First-principles data

| Crystal | Space group | measured | Functional | Result |
|---|---|---|---|---|
| tetragonal Cs2ZnF5 | P4/mmm, tetragonal | - | r²SCAN | lattice parameter a 6.423 angstrom; lattice parameter c 4.138 angstrom |
| tetragonal LaAuAgGe2 | I-4m2, tetragonal | - | r²SCAN | lattice parameter a 4.397 angstrom; lattice parameter c 10.79 angstrom |
| NdCo2P2 | I4/mmm | a = 3.891, c = 9.687 Å (295 K, powder X-ray diffraction) | GGA-PBEsol | lattice parameter a 3.785 angstrom; lattice parameter c 9.742 angstrom; mass per unit volume 7.711 g cm⁻³; mean nearest-neighbour distance 2.366 angstrom; separation of the closest pair of atoms 2.215 angstrom |
| orthorhombic Ba2Au3Cu | Fmmm, orthorhombic | - | r²SCAN | lattice parameter a 8.642 angstrom; b 9.379 angstrom; lattice parameter c 16.31 angstrom |